{"compound": "silver indium telluride (Ag2InTe3)", "space_group": "C2/m, no. 12", "method": "r2SCAN+rVV10", "V/N [A^3/atom]": 32.4}
{"compound": "Bi3SbO7", "space_group": "P-1, no. 2", "method": "HSE06", "calculated E_g^dir [eV]": 3.73, "calculated band gap with SOC [eV]": 3.39, "ρ [g/cm3]": 8.61, "E_hull (compound itself excluded from the hull) [meV per atom]": -12, "experiment": "band gap 2.71 eV (powder, UV-vis diffuse reflectance)"}
{"compound": "TiNiSi-type MnCoGe", "system": "neutral vacant Co site (Va_Co), Co-rich", "method": "r2SCAN", "formation energy E_f [eV]": 0.89}
{"compound": "Ba16Co15SbO48", "space_group": "P-1, no. 2", "method": "r2SCAN+U", "V/N [A^3/atom]": 13.5}
{"compound": "barium tin sulfide (Ba3SnS4)", "space_group": "Pm-3m, no. 221", "method": "r2SCAN", "enthalpy of formation [eV per atom]": -1.88}
{"compound": "ordered Hg0.5Zn0.5Te", "space_group": "I-42d, no. 122", "method": "r2SCAN+rVV10", "bulk elastic modulus [GPa]": 48}
{"compound": "ordered Hf2Ga0.5Al0.5C", "space_group": "P-6m2, no. 187", "method": "PBEsol", "V/N [A^3/atom]": 16.1}
{"compound": "rubidium molybdate", "space_group": "Pnma, no. 62", "method": "HSE06", "calculated E_g [eV]": 6.14}
{"compound": "barium bismuth indium sulfide (Ba2BiInS5)", "space_group": "Cmc2_1, no. 36", "method": "r2SCAN", "r2SCAN electronic dielectric constant": 6.14}
{"compound": "silver chromium zirconium sulfide (AgCrZrS4)", "space_group": "Imma, no. 74", "method": "r2SCAN", "enthalpy of formation [eV per atom]": -1.19}
{"compound": "zinc tin tungsten oxide (Zn11SnW12O48)", "space_group": "C2, no. 5", "method": "r2SCANh", "enthalpy of formation [eV per atom]": -2.10}
{"compound": "zirconium platinum silicide (Zr4PtSi)", "space_group": "P4/mcc, no. 124", "method": "r2SCAN", "net spin moment [μ_B/atom]": 0.00}
{"compound": "Zn2AlO2N", "space_group": "Cmc21", "system": "Mn on Al's site", "method": "r2SCAN, against HSE06's band edges", "donor level below the CBM [eV]": 1.32, "Mn defect level depth (deepest level) [eV]": 1.32, "acceptor energy level E_A measured from the top of the valence band [eV]": 3.15}
{"compound": "Ta-Fe compound Ta7Fe6", "space_group": "R-3m, no. 166", "method": "r2SCAN", "elastic shear modulus [GPa]": 96, "Young's modulus [GPa]": 249, "experiment": "Young's modulus 257 GPa (nanoindentation)"}
{"compound": "Nb2Te2Se", "space_group": "C2/m, no. 12", "method": "r2SCAN", "V/N [A^3/atom]": 23.6}
{"compound": "Th4Ge3Se", "space_group": "I4/mmm, no. 139", "method": "r2SCAN+rVV10", "enthalpy of formation [eV per atom]": -1.18}
{"compound": "scheelite-type silver perrhenate", "method": "HSE06", "calculated E_g^dir [eV]": 4.26, "calculated band gap with SOC [eV]": 4.14, "ρ [g/cm3]": 6.64, "E_hull (compound itself excluded from the hull) [meV per atom]": -146, "experiment": "density 7.05 g/cm³ (298 K)"}
{"compound": "Bi2Si3O9", "space_group": "P6_3/m, no. 176", "method": "r2SCAN", "ρ [g/cm3]": 5.56, "E_hull (compound itself excluded from the hull) [meV per atom]": 3, "cohesive energy of the solid [eV per atom]": 5.60}
{"compound": "Mg-Co-Ru compound MgCo16Ru47", "space_group": "Cm, no. 8", "method": "r2SCAN", "ρ [g/cm3]": 11.58, "E_hull (compound itself excluded from the hull) [meV per atom]": 136, "cohesive energy of the solid [eV per atom]": 5.70, "DOS at E_F [per eV per atom]": 0.93}
{"compound": "Ba-Mg-Ga compound BaMg5Ga3", "space_group": "Cmcm, no. 63", "system": "(010) surface", "method": "RPBE", "RPBE adsorption energy of H [eV]": 0.00, "RPBE adsorption energy of O [eV]": -0.84, "RPBE adsorption energy difference E_ads(H) − E_ads(O) [eV]": 0.84}
{"compound": "Tb-Dy-Pd compound TbDy2Pd", "space_group": "Pnma, no. 62", "system": "(021) surface", "method": "PBEsol", "surface energy [J/m²]": 1.18}
{"compound": "lithium nickel oxide (LiNi4O5)", "space_group": "I4/m, no. 87", "method": "r2SCAN", "bulk elastic modulus [GPa]": 187}
{"compound": "K2BiCl5", "space_group": "Pnma", "method": "HSEsol", "enthalpy of formation [eV per atom]": -1.63}
{"compound": "Cs2MgCl4", "space_group": "I4/mmm", "system": "no spin", "method": "r2SCAN", "enthalpy of formation [eV per atom]": -2.27}
{"compound": "I3Br", "space_group": "P-1", "method": "CCSD(T) on pairs of molecules (with Hartree-Fock, MP2 and D4 for the rest)", "CCSD(T) lattice energy [kJ mol⁻¹]": 173.9}
{"compound": "ThMg15", "space_group": "P-6m2", "system": "interstitial B", "method": "r2SCAN", "B binding energy (one added atom) [eV]": -0.81, "volume change on inserting one B atom [Å^3]": 11.0, "B-induced change in net cell magnetic moment (one atom added) [μB]": 0.00}
{"compound": "titanium gallium carbide (Ti6Ga2C)", "space_group": "P4/mmm, no. 123", "system": "(100) surface", "method": "r2SCAN", "surface energy [J/m²]": 1.90}
{"compound": "Ga27As26N", "space_group": "P1, no. 1", "system": "W substituting for Ga (W_Ga)", "method": "the study of a defect in HSE06 (with r2SCAN's lattice and size correction)", "donor level below the CBM (HSE06) [eV]": 0.44, "defect acceptor ionization energy E_A − E_V calculated with HSE06 [eV]": 0.99, "min(E_T − E_V, E_C − E_T) for the deepest defect level in HSE06 [eV]": 0.44}
{"compound": "Ag2ZnGeTe4", "space_group": "I-4", "system": "temperature: 300", "method": "Boltzmann equation in PET-MAD, on a structure that the potential relaxed and DFT didn't", "direction-averaged lattice thermal conductivity at 300 K from the phonon BTE with a machine-learning interatomic potential [W/mK]": 1.82, "κ_L along the highest-κ_L direction (BTE, MLIP, 300 K) [W/mK]": 1.89, "phonon thermal conductivity κ_ph in the direction where it is lowest, from the Boltzmann equation with an ML potential at 300 K [W/mK]": 1.79, "max/min LTC anisotropy at 300 K (MLIP-BTE)": 1.05, "isotopically pure mean κ_L at 300 K (MLIP, BTE) [W/mK]": 1.84, "average phonon linewidth as a percentage of frequency at 300 K from a BTE calculation with a machine learning potential (MLP) [%]": 2.84}
{"compound": "ZnBeTe2", "space_group": "P-4m2", "method": "r2SCAN", "ρ [g/cm3]": 5.35, "E_hull (compound itself excluded from the hull) [meV per atom]": 19, "cohesive energy of the solid [eV per atom]": 2.95}
{"compound": "Ca-Mg-Pd compound Ca2MgPd2", "space_group": "Immm, no. 71", "method": "r2SCAN", "bulk elastic modulus [GPa]": 59}
{"compound": "zirconium niobium selenide (ZrNbSe4)", "space_group": "P2/m, no. 10", "method": "r2SCAN+rVV10", "energy of exfoliation [meV Å⁻²]": 21.8, "exfoliation energy per unit area without the van der Waals term [meV Å⁻²]": 5.44}